Simulation summary

DFT-r2SCAN predicts that RbLiPtF6 in P312 has a Voigt–Reuss–Hill shear modulus of 12.15 GPa, a polycrystalline Young's modulus (Hill) of 31.93 GPa, an elastic constant C11 of 43.96 GPa, an elastic constant C12 of 20.05 GPa and an elastic constant C13 of 20.61 GPa.
DFT-PBEsol predicts that Ag4Mg5Al in P4/mmm has a formation energy per atom of -0.19 eV per atom.
HSE06+D3 gives C10H14O4Pt in P-1 (at 4 GPa) a me* of 2.01 m_e.
PET-OMat-S (machine-learned potential) gives Hf3MnCo2 in P-3m1 a formation energy per atom of -0.35 eV per atom.
EAM (force field) predicts that Ti2CoCu in P4/mmm has a bulk modulus B0 of 121 GPa.
HSE06+D3 predicts that C6H6N2O4S in Cc (+1.5% shear strain between [001] and [010]) (remark: doubtful) has a me* of 4.68 m_e.
HSE12 predicts that Ni2CuSe6 in C2/m (+1% uniaxial strain along [010]) has a N(E) within ~0.2 eV of EF of 0.398 states/eV per atom.
DFT-PBEsol predicts that Y6PbGe3Si4 in P1 (-3% biaxial strain in the (001) plane) has an atomic volume of 20.6 A^3/atom.
DFT-r2SCAN predicts that TiW2Al5 in P4/mmm (+1% uniaxial strain along [110]) has a mean transverse strain ε_trans of -0.238 %.
AM05 gives PbAl2ZrO6 in P4/mmm a me* of 0.69 m_e.
DFT (LDA) gives Na4Y2ScInS8 in C2/m (on the lattice of Na4Y2ScInSe8) a calculated Eg (direct) of 0.855 eV.
r²SCAN+D3(BJ) predicts that sodium hexachloropalladate(IV) in R-3 has a Voigt–Reuss–Hill shear modulus of 10.65 GPa, a polycrystalline Young's modulus (Hill) of 27.31 GPa, an elastic constant C11 of 42.46 GPa, an elastic constant C12 of 17.10 GPa and an elastic constant C13 of 12.76 GPa.
TM predicts that In2GeS5 in P1 (remark: doubtful: it includes the strain energy of another functional's geometry) has a formation energy per atom of -0.45 eV per atom.
DFT-HSE06 gives Cr2Mo5 in C2/m a calculated Eg of 0.00 eV.
WC gives a 2D sheet of tungsten disulfide (+0.5% biaxial strain in its plane) an E_strain of 0.797 meV atom⁻¹ and a mean normal membrane stress (tension positive) of 0.863 N/m.
BLYP gives Ti2PtAl3 in Cmmm (+4.5% shear strain between [100] and [010]) a calculated Eg of 0.00 eV.
rMS-RPBEl gives PdNiSi in P4/nmm a N(E) within ~0.2 eV of EF of 0.136 states/eV per atom.
DFT-r2SCAN predicts that Y3PdIn5 in P-62m (+0.75% uniaxial strain along [1-100]) has an a of 7.489 Å, a c of 4.485 Å, a crystal density of 7.253 g/cc, an average distance from each atom to its closest neighbor of 2.921 Å, a distance from yttrium to the closest atom in its first coordination shell of 2.999 Å and a distance from yttrium to the furthest atom in its first coordination sphere of 3.499 Å.
DFT-PBEsol predicts that HfPdCuIn in F-43m has an elastic constant C44 of 79.93 GPa, a Poisson's ratio (Hill) of 0.370, a speed of sound (longitudinal, polycrystalline) of 4.240 km s⁻¹, a transverse acoustic velocity vT in polycrystalline form of 1.926 km s⁻¹ and an elastic-constant Debye temperature TD of 254.0 K.
DFT-PBEsol gives AlMn in P4/mmm (remark: not the ground state) an atomic volume of 12.4 A^3/atom.
PET-MAD-S 1.6 (machine-learned potential) predicts that Li6MoO6 in R-3 (remark: without LO-TO splitting) has a top zone-centre optical mode of 759 cm⁻¹.
r²SCAN-L gives molybdenum diarsenide in Cmc21 (+1% biaxial strain in the (001) plane) an atomic volume of 17.6 A^3/atom. When unstrained MoAs2 (C2) is measured, the volume is 16.77 Å³/atom (diffraction).
DFT-r2SCAN predicts that chalcopyrite lithium indium selenide has a hole effective mass (harmonic mean over directions) of 0.531 m_e.
PET-OMat-S (machine-learned potential) predicts that Li3CdSc8Ni4 in I4/mmm has a min. optical phonon freq. at Γ (imag. as negative) of 53.91 cm⁻¹.
DFT-PBEsol gives Ti4CoGa3 in P4/mmm a min. optical phonon freq. at Γ (imag. as negative) of 68.64 cm⁻¹.
DFT-HSE06 predicts that RhSnTe in P21/c (at 1.5 GPa) has an atomic volume of 21.8 A^3/atom.
DFT-r2SCAN predicts that RbRaF6 in P-3 has a formation energy per atom of -2.18 eV per atom.
optB88-vdW gives Ti3Mo2Al in P4/mmm (at 8 GPa) an atomic volume of 15.4 A^3/atom.
DFT-PBEsol predicts that ordered Ba0.2Ca0.8Te0.6Se0.4 in Cm (+1.2% biaxial strain in the (010) plane) has an atomic volume of 31.2 A^3/atom.
DFT-PBEsol predicts that Ca2PtO4 in Cmmm has an a of 6.754 Å, a b of 9.183 Å, a c of 3.226 Å, a crystal density of 5.631 g/cc and an average distance from each atom to its closest neighbor of 2.137 Å.
DFT-PBEsol predicts that Ag2SbAlSe4 in Ama2 has an atomic volume of 26.8 A^3/atom.
DFT-PBEsol gives manganese(III) sulfide in R-3c (-1% biaxial strain in the (0001) plane) an a of 5.627 Å, a c of 15.68 Å, a crystal density of 4.774 g/cc, an average distance from each atom to its closest neighbor of 2.260 Å, a distance from manganese to the closest atom in its first coordination shell of 2.260 Å and a distance from manganese to the furthest atom in its first coordination sphere of 2.299 Å.